Simulation summary

Zn5S3SeTe in Imm2, No. 44 (-1.5% biaxial strain in (001), no Poisson relaxation) was studied in r2SCAN, where its mean distance to the nearest neighbour equals 2.376 Å, its shortest distance from S to its first shell of neighbours equals 2.334 Å and its longest distance from S to its first shell of neighbours equals 2.339 Å.
Ti7C3N4 in R3m (+1.5% biaxial strain in the (11-20) plane, other dimensions held) was studied in r2SCAN, where its mean distance to the nearest neighbour equals 2.140 Å, its shortest distance from Ti to its first shell of neighbours equals 2.124 Å and its longest distance from Ti to its first shell of neighbours equals 2.210 Å.
TiRuBi in P-62m, No. 189 (pressure: 2 GPa) was studied in PBEsol, where its lattice constant a equals 6.775 Å, its lattice constant c equals 4.107 Å, its density equals 10.92 g/cm³ and its mean distance to the nearest neighbour equals 2.706 Å.
Cu3BrI2 in Cm, No. 8 (chemically ordered, Cm) was studied in PBE, where its energy of formation equals -0.3 eV per atom.
Measurements on Li0.5FeCr1.5O4 (alloy, spinel) find a saturation moment per atom of 0.0786 μB. LiCr3Fe2O8 in R3m was studied in r2SCAN, where its net moment equals 0.6 μB per atom.
As measured, CoFe (ordered CsCl type, Pm-3m) has an ordered moment of 3.05 μB (for Fe, approximate). CoFe in Cmme, No. 67 was studied in LAK, where its density of states within about 0.2 eV of the Fermi level equals 0.587 states/eV per atom, its mean Fermi velocity equals 4.424 10⁵ m/s, its spin polarisation near the Fermi level equals -58.64 % and its largest spin moment on one atom equals 2.827 μB.
Within PBE, Ti5Al2C3 MAX phase (-3% biaxial strain in (0001), no Poisson relaxation) is found to have a density of states within about 0.2 eV of the Fermi level of 0.353 states/eV per atom, an energy relative to the unstrained cell of 32.03 meV/atom and a mean in-plane stress, positive in tension of -13.62 GPa.
A sheet of Sn3S4Se2 was studied in PBEsol, where its lattice constant a equals 3.700 Å, its lattice constant b equals 19.20 Å, its mean distance to the nearest neighbour equals 2.600 Å and its height between the outermost atoms equals 3.110 Å.
Within LDA, TiTaSi4 in Amm2, No. 38 is found to have a density of 6.742 g/cm³, a mean distance to the nearest neighbour of 2.486 Å, a lattice constant a of 3.553 Å, a lattice constant b of 3.503 Å, a lattice constant c of 13.50 Å and a mean distance from the Ta site to its 10 nearest neighbours of 2.680 Å.
Within r2SCAN, PdIn in Pm-3m (-1.5% uniaxial strain along [001]) (remark: without LO-TO splitting) is found to have a top optical phonon of 143 cm⁻¹.
ordered AlP0.5As0.5 in P3m1, No. 156 was studied in SCAN, where its volume equals 22 Å³ per atom.
BaSr2MgGe2O8 in P-3m1, No. 164 (-4.5% (0001) biaxial strain) was studied in PBE, where its mean electron mass equals 0.40 electron masses.
BiSb in P21/m was studied in PBEsol, where its theoretical band gap equals 0.0 eV.
monoclinic Ag2CO3 (applied [100]–[010] shear of +1.2%) was studied in PBE+D3, where its mean electron mass equals 0.74 electron masses.
Within PBEsol, PbSrHf2O6 in P4/mmm, No. 123 (remark: doubtful) is found to have a hole mass (harmonic mean over directions) of 1.473 m_e.
In the lab, unstrained CuO (C2/c) shows a volume of 10.13 Å³/atom (diffraction). CuO in P4_2/mmc, No. 131 (-0.75% (001) biaxial strain) was studied in MACE-MPA-0 (machine-learned potential), where its volume equals 11 Å³ per atom.
Y4AlN5 in C2/m was studied in MS2, where its theoretical smallest direct gap equals 1.325 eV.
Within PBE, In3AlO6 in R3 (+4.5% shear strain between [11-20] and [0001]) is found to have a mean electron mass of 0.19 electron masses.
As measured, K2S3 (Cmc21) has a volume of 27.08 Å³/atom (diffraction). K2S3 in Cmc2_1, No. 36 was studied in PET-MAD-S 1.6 (machine-learned potential), where its volume equals 27 Å³ per atom.
δ-TiH2 in Fm-3m (-2.4% uniaxial strain along [111]) was studied in PBEsol, where its density of states within about 0.2 eV of the Fermi level equals 0.490 states/eV per atom, its mean Fermi velocity equals 2.129 10⁵ m/s, its energy relative to the unstrained cell equals -0.937 meV/atom and its uniaxial stress, positive in tension equals 0.286 GPa.
Within PBEsol, tetragonal BaNi2As2 in I4/mmm (at 8 GPa) is found to have a volume of 18 Å³ per atom.
Li2GeMoO6 in R-3, No. 148 was studied in PBEsol, where its hole mass (harmonic mean over directions) equals 1.914 m_e, its shear modulus (Hill average) equals 107.9 GPa, its Young's modulus (Hill average) equals 264.9 GPa, its elastic constant C11 equals 305.0 GPa and its elastic constant C12 equals 62.40 GPa.
In experiments on InSe (P63/mmc), a = 4, c = 16.62 Å (β, exfoliated flakes, X-ray diffraction) and the density is 5.55 g/cm³ (hexagonal). Within PBE+D3(BJ), β-InSe in P63/mmc is found to have a lattice constant a of 4.033 Å, a lattice constant c of 16.77 Å, a density of 5.447 g/cm³, a mean distance to the nearest neighbour of 2.661 Å, a shortest distance from In to its first shell of neighbours of 2.661 Å and a longest distance from In to its first shell of neighbours of 2.794 Å.
Within PBE, WAl3N2 in Imm2, No. 44 is found to have an energy of formation of -0.1 eV per atom.
Within r2SCAN, Y3GeN3O2 in Fmm2 (+1.5% biaxial strain in the (001) plane, other dimensions held) is found to have a theoretical smallest direct gap of 2.918 eV.
Cu2TeSe in P-6m2 (-2% biaxial strain in the (0001) plane) was studied in MACE-MPA-0 (machine-learned potential) (remark: doubtful: it relaxed to a cell whose proportions differ from the given one's by over 8%), where its lowest optical phonon at the zone centre (negative if imaginary) equals 75.72 cm⁻¹.
AgInAu2Sn in P3m1, No. 156 (+2.4% (10-10) biaxial strain) was studied in PBEsol, where its density of states within about 0.2 eV of the Fermi level equals 0.367 states/eV per atom.
A sheet of ordered MoS0.5Se1.5 (under an in-plane biaxial strain of +0.75%) was studied in PBE, where its theoretical smallest direct gap equals 1.411 eV.
Ni4N in Pm-3m, No. 221 was studied in vdW-DF-C09, where its energy of formation equals 0.0 eV per atom.
RbV2O5 in Pmmn was studied in PBEsol, where its energy of formation equals -2.4 eV per atom.
As measured, unstrained ZnTe (cubic, F-43m) has an electronic permittivity of 7.3 (300 K). As measured, unstrained ZnTe (zincblende, F-43m) has a refractive index of 2.72 (at 2870 nm). Within PBE, ZnTe in F-43m, No. 216 (-0.5% (001) biaxial strain) (remark: doubtful) is found to have a mean electronic relative permittivity of 9.044 and a long-wavelength refractive index (mean over directions) of 3.007.
As measured, Ni (Fm-3m) has a saturation moment per atom of 0.604 μB (fcc). Within RPBE, Ni in Fm-3m, No. 225 is found to have a net moment of 0.6 μB per atom.